LiGdOS (space group P4/nmm), (001) in-plane biaxial strain of +0.5% by PBE → lattice parameter a 3.899 Å, c 8.591 Å, ρ<sub>calc</sub> 5.397 g/cc, mean NN distance 2.352 Å, minimum first-shell coordination distance d<sub>min</sub> of S 2.433 Å, maximum distance from S to its first-shell neighbors 2.433 Å
CuInGeSe<sub>4</sub> (space group I-4), (001) in-plane biaxial strain of +1% by r2SCAN → volume 26 A^3/atom
wurtzite GaN (space group P63mc), -2% uniaxial strain along [1-100] by PET-OMat-S (machine-learned potential) (remark: without LO-TO splitting) → highest optical phonon frequency at Γ 669 cm-1; vs experiment: unstrained GaN (P63mc): highest zone-centre phonon 692 cm⁻¹ (300 K, inelastic x-ray scattering)
hexagonal magnesium diboride, under uniaxial strain of +4.5% in the [1-100] direction by PBEsol+D3(BJ) → volume 10 A^3/atom; vs experiment: unstrained MgB2 (P6/mmm): volume 9.68 Å³/atom (diffraction)
ordered Ba<sub>2</sub>Hf<sub>1.5</sub>Zr<sub>0.5</sub>O<sub>5</sub>S (space group P4mm), (001) in-plane biaxial strain of +2% by PBE → lattice strain perpendicular to the (001) planes -1.120 %
YCo<sub>12</sub>B<sub>6</sub> (space group R-3m) by PBE → lattice parameter a 9.380 Å, c 7.398 Å; vs experiment: a = 9.443 Å (SrNi12B6 type, 298 K)
Ge<sub>3</sub>C (space group P-4m2) by GFN1-xTB (tight binding) → volume 18 A^3/atom
FePt2Cu (space group P4/mmm) by PBEsol → density of states within about 0.2 eV of the Fermi energy 0.770 states/eV per atom, mean carrier speed at the Fermi energy 3.691 10⁵ m/s, spin polarization near the Fermi level -60.24 %, maximum site-projected spin moment 3.133 Bohr magnetons
Si2VMo2N5 (space group R3m), +1.5% uniaxial strain along [0001], other dimensions held by PBEsol → calculated VBM–CBM gap 0.0 eV
ordered Mg<sub>0.5</sub>Cd<sub>0.5</sub>Te (space group I-42d) by PET-OMAD-S (machine-learned potential) → ΔE relative to R3m 1.28 meV/atom
Ba<sub>4</sub>Zr<sub>3</sub>SnO<sub>12</sub> (space group P4/mmm) by PBEsol → formation energy from the elements -3.1 eV/atom
geikielite (MgTiO3) (space group R-3) by r2SCAN (remark: doubtful) → electron effective mass 3.67 m_e
ordered Ta<sub>0.4</sub>Nb<sub>0.6</sub>C (space group R-3m), (0001) in-plane biaxial strain of +1% by PBE → calculated VBM–CBM gap 0.0 eV
ZrTaSiGe (space group Pmm2) by PBEsol → density of states within about 0.2 eV of the Fermi energy 0.418 states/eV per atom
Ti<sub>4</sub>W<sub>3</sub>IrSi<sub>8</sub> (space group Pm), under uniaxial strain of +3% in the [010] direction by r2SCAN → calculated VBM–CBM gap 0.0 eV
TiMoS<sub>3</sub>Se (space group P3m1) by rev-vdW-DF2 → formation energy from the elements -1.1 eV/atom